Calculated properties

Q: What does PBE give for cubic ScN?
A: The polycrystalline longitudinal elastic wave velocity vl is 9.752 km s⁻¹, the transverse wave speed cT in a polycrystalline solid is 6.040 km s⁻¹ and the Debye temperature (elastic) is 879.3 K.
Experiment gives it a Debye temperature of 721 K.

Task: estimate the PET-OMat-S (machine-learned potential) result for intermetallic NiCd₃ (space group Pm3̄m, #221).
Answer: polycrystalline longitudinal elastic wave velocity vl 3.518 km s⁻¹, transverse wave speed cT in a polycrystalline solid 1.305 km s⁻¹ and Debye temperature (elastic) 167.7 K

Q: What does PET-OMat-S (machine-learned potential) give for C15 LaAl₂?
A: The polycrystalline longitudinal elastic wave velocity vl is 5.158 km s⁻¹, the transverse wave speed cT in a polycrystalline solid is 3.167 km s⁻¹ and the Debye temperature (elastic) is 368.2 K.
In the lab, it shows a Debye temperature of 331 K (calorimetric).

Task: estimate the PET-OMat-S (machine-learned potential) result for lanthanum indium boride (La₃InB) (space group Pm3̄m, #221).
Answer: polycrystalline longitudinal elastic wave velocity vl 3.338 km s⁻¹, transverse wave speed cT in a polycrystalline solid 1.715 km s⁻¹ and Debye temperature (elastic) 183.4 K

Q: What does MACE-MPA-0 (machine-learned potential) give for Ba1 Hf1 K1 Nb1 O6 (space group F4̄3m, #216)?
A: The polycrystalline longitudinal elastic wave velocity vl is 6.769 km s⁻¹, the transverse wave speed cT in a polycrystalline solid is 3.919 km s⁻¹ and the Debye temperature (elastic) is 535.5 K.

Q: What does PET-OMat-S (machine-learned potential) give for L21 TiCo₂Mn?
A: The polycrystalline longitudinal elastic wave velocity vl is 5.993 km s⁻¹, the transverse wave speed cT in a polycrystalline solid is 3.429 km s⁻¹ and the Debye temperature (elastic) is 488.7 K.

Q: What does PET-OMAD-S (machine-learned potential) give for B1 AgCl?
A: The polycrystalline longitudinal elastic wave velocity vl is 3.297 km s⁻¹, the transverse wave speed cT in a polycrystalline solid is 1.163 km s⁻¹ and the Debye temperature (elastic) is 144.6 K.
As measured, AgCl (Fm-3m) has a longitudinal speed of sound of 3.132 km/s (rock salt, 293 K, Hill average of single-crystal constants, ultrasonic pulse), a transverse speed of sound of 1.206 km/s (rock salt, 300 K, Hill average of single-crystal constants, ultrasonic pulse) and a Debye temperature of 183 K (298 K, calorimetric, room temperature fit).

Q: What does PBEsol give for yttrium aluminum oxide (YAlO₃) (space group Imma, #74)?
A: The polycrystalline longitudinal elastic wave velocity vl is 7.925 km s⁻¹, the transverse wave speed cT in a polycrystalline solid is 4.392 km s⁻¹ and the Debye temperature (elastic) is 674.4 K.
As measured, YAlO3 (perovskite structure, Pnma) has a longitudinal speed of sound of 8.12 km/s (polycrystal) and a transverse speed of sound of 4.57 km/s (polycrystal).

Q: What does r2SCAN give for intermetallic LiIn₃ (space group Pm3̄m, #221)?
A: The polycrystalline longitudinal elastic wave velocity vl is 2.991 km s⁻¹, the transverse wave speed cT in a polycrystalline solid is 1.409 km s⁻¹ and the Debye temperature (elastic) is 166.1 K.

Q: What does PBEsol give for B1 LaN?
A: The polycrystalline longitudinal elastic wave velocity vl is 5.728 km s⁻¹, the transverse wave speed cT in a polycrystalline solid is 3.248 km s⁻¹ and the Debye temperature (elastic) is 407.0 K.
Experiment gives it a Debye temperature of 300 K (B1, calorimetric, computed per mole of metal atoms only, low-temperature specific heat).

Task: estimate the MACE-MPA-0 (machine-learned potential) result for intermetallic CaAgZn₂ (space group Fm3̄m, #225).
Answer: polycrystalline longitudinal elastic wave velocity vl 2.935 km s⁻¹, transverse wave speed cT in a polycrystalline solid 0.963 km s⁻¹ and Debye temperature (elastic) 120.5 K

Q: What does MACE-MPA-0 (machine-learned potential) give for intermetallic ThNi₂ (space group Fd3̄m, #227)?
A: The polycrystalline longitudinal elastic wave velocity vl is 3.397 km s⁻¹, the transverse wave speed cT in a polycrystalline solid is 1.303 km s⁻¹ and the Debye temperature (elastic) is 172.5 K.

Q: What does SCC-DFTB (tight binding) give for diamond cubic Si (space group Fd-3m)?
A: The polycrystalline longitudinal elastic wave velocity vl is 8.869 km s⁻¹, the transverse wave speed cT in a polycrystalline solid is 5.198 km s⁻¹ and the Debye temperature (elastic) is 628.6 K.
When it is measured, the longitudinal speed of sound is 8.43 km/s (approximate), the transverse speed of sound is 5.4 km/s and the Debye temperature is 645 K (cubic, single crystal).

Q: What does r2SCAN give for L10 NiFe?
A: The polycrystalline longitudinal elastic wave velocity vl is 5.917 km s⁻¹, the transverse wave speed cT in a polycrystalline solid is 3.043 km s⁻¹ and the Debye temperature (elastic) is 454.1 K.
In the lab, NiFe (alloy, Fm-3m) shows a Debye temperature of 419 K (from elastic constants, from low-temperature single-crystal elastic constants).

Q: What does PBEsol give for LaPb3 (space group Pm-3m) (on the lattice of LaSn3)?
A: The polycrystalline longitudinal elastic wave velocity vl is 3.324 km s⁻¹, the transverse wave speed cT in a polycrystalline solid is 1.731 km s⁻¹ and the Debye temperature (elastic) is 193.7 K.

Task: estimate the PET-OMat-S (machine-learned potential) result for Au.
Answer: polycrystalline longitudinal elastic wave velocity vl 2.723 km s⁻¹, transverse wave speed cT in a polycrystalline solid 0.390 km s⁻¹ and Debye temperature (elastic) 50.68 K
Measurements on Au (Fm-3m) find a longitudinal speed of sound of 3240 m/s, or 3.24 km/s (293 K, hard-drawn), a transverse speed of sound of 1200 m/s (293 K, hard drawn) and a Debye temperature of 165 K (fcc, 0 K, calorimetric).

Task: estimate the MACE-MPA-0 (machine-learned potential) result for barium aluminum tantalum oxide (Ba₂AlTaO₆) (space group Fm3̄m, #225) (started as Fm-3m).
Answer: polycrystalline longitudinal elastic wave velocity vl 6.214 km s⁻¹, transverse wave speed cT in a polycrystalline solid 3.560 km s⁻¹ and Debye temperature (elastic) 500.3 K

Q: What does PBE give for AgCd2CCl (space group Imma) (Ima2 order)?
A: The polycrystalline longitudinal elastic wave velocity vl is 3.853 km s⁻¹, the transverse wave speed cT in a polycrystalline solid is 1.838 km s⁻¹ and the Debye temperature (elastic) is 230.8 K.

Task: estimate the MACE-MPA-0 (machine-learned potential) result for O12 Sb4 Si3 (space group I4̄3d, #220).
Answer: polycrystalline longitudinal elastic wave velocity vl 4.433 km s⁻¹, transverse wave speed cT in a polycrystalline solid 2.995 km s⁻¹ and Debye temperature (elastic) 391.4 K

Task: estimate the LDA result for Cu (remark: doubtful).
Answer: polycrystalline longitudinal elastic wave velocity vl 5.424 km s⁻¹, transverse wave speed cT in a polycrystalline solid 2.601 km s⁻¹ and Debye temperature (elastic) 393.2 K
In the lab, it shows a longitudinal speed of sound of 4760 m/s, or 4.76 km/s (fcc), a transverse speed of sound of 2.27 km/s (298 K) and a Debye temperature of 340 K (approximate).

Task: estimate the PBE+SOC result for rock-salt BaS.
Answer: polycrystalline longitudinal elastic wave velocity vl 4.261 km s⁻¹, transverse wave speed cT in a polycrystalline solid 2.439 km s⁻¹ and Debye temperature (elastic) 250.2 K

Task: estimate the PET-MAD-S 1.6 (machine-learned potential) result for Ba1 F1 H1 (space group F4̄3m, #216).
Answer: polycrystalline longitudinal elastic wave velocity vl 4.192 km s⁻¹, transverse wave speed cT in a polycrystalline solid 2.421 km s⁻¹ and Debye temperature (elastic) 294.4 K

Q: What does PET-MAD-S 1.6+D3(BJ) (machine-learned potential) give for CsSnI3 (space group Pm-3m) (on the lattice of CsSnBr3)?
A: The polycrystalline longitudinal elastic wave velocity vl is 3.366 km s⁻¹, the transverse wave speed cT in a polycrystalline solid is 1.642 km s⁻¹ and the Debye temperature (elastic) is 162.2 K.

Task: estimate the PET-MAD-S 1.6 (machine-learned potential) result for Al4 P3 Sb1 (space group P4̄3m, #215) (on the lattice of Al4AsP3).
Answer: polycrystalline longitudinal elastic wave velocity vl 6.800 km s⁻¹, transverse wave speed cT in a polycrystalline solid 3.605 km s⁻¹ and Debye temperature (elastic) 434.2 K